First-principles data

orthorhombic MnBr2·2H2O (space group Immm)
functional: r²SCAN+rVV10
maximum local moment m_max: 4.08 μB
J_s: 0.00 T
magnetic energy difference ΔE = E_other − E_FM (lowest-energy other order): -46 meV per magnetic atom

tetragonal FeCoPt2 (space group P4/mmm)
functional: r²SCAN+rVV10
maximum local moment m_max: 3.36 μB
J_s: 1.29 T
magnitude of the spin polarization at the Fermi level: 33 %
magnetic energy difference ΔE = E_other − E_FM (lowest-energy other order): 20 meV per magnetic atom

orthorhombic KMnO2 (space group Pnma)
functional: r²SCAN+U+rVV10
maximum local moment m_max: 3.30 μB
J_s: 0.00 T
magnetic energy difference ΔE = E_other − E_FM (lowest-energy other order): -54.1 meV per magnetic atom

trigonal PbNi2F6 (space group P-31m)
functional: r²SCAN+U
remark: the magnetic order is undecided
maximum local moment m_max: 1.75 μB
J_s: 0.00 T
magnetic energy difference ΔE = E_other − E_FM (lowest-energy other order): -0.4 meV per magnetic atom

tetragonal Cr2SbO6 (space group P4_2/mnm)
functional: r²SCAN+U
maximum local moment m_max: 2.16 μB
J_s: 0.63 T
magnitude of the spin polarization at the Fermi level: 100 %
magnetic energy difference ΔE = E_other − E_FM (lowest-energy other order): 25 meV per magnetic atom

triclinic K5Co2F12 (space group P-1)
functional: r²SCAN+U
remark: the magnetic order is undecided
maximum local moment m_max: 0.91 μB
J_s: 0.04 T
magnetic energy difference ΔE = E_other − E_FM (lowest-energy other order): 0.0 meV per magnetic atom

orthorhombic BaSrFe4O8 (space group Cmc2_1)
functional: r²SCAN
maximum local moment m_max: 3.49 μB
J_s: 0.00 T
magnetic energy difference ΔE = E_other − E_FM (lowest-energy other order): -451 meV per magnetic atom

rhombohedral RuMoCl6 (space group R3)
functional: r²SCAN+U
maximum local moment m_max: 2.14 μB
J_s: 0.00 T
magnetic energy difference ΔE = E_other − E_FM (lowest-energy other order): -7 meV per magnetic atom

cubic HfFe (space group Pm-3m)
functional: r²SCAN
maximum local moment m_max: 0.92 μB
J_s: 0.00 T
magnitude of the spin polarization at the Fermi level: 0.0 %
magnetic energy difference ΔE = E_other − E_FM (lowest-energy other order): -14 meV per magnetic atom

brown phase BaNd2CuO5
functional: r²SCAN
remark: 4f moments left out; the magnetic order is undecided
maximum local moment m_max: 0.61 μB
J_s: 0.09 T
magnetic energy difference ΔE = E_other − E_FM (lowest-energy other order): 0.0 meV per magnetic atom

monoclinic ferric phosphate (space group P2)
functional: r²SCAN
maximum local moment m_max: 3.77 μB
J_s: 0.00 T
magnetic energy difference ΔE = E_other − E_FM (lowest-energy other order): -28 meV per magnetic atom
experiment: FePO4 (Pnma): ordered moment 4.15 μB (for Fe, at 2 K, by neutron diffraction, on a powder)

tetragonal LiAg2F4 (space group I-4)
functional: HSE
maximum local moment m_max: 0.57 μB
J_s: 0.00 T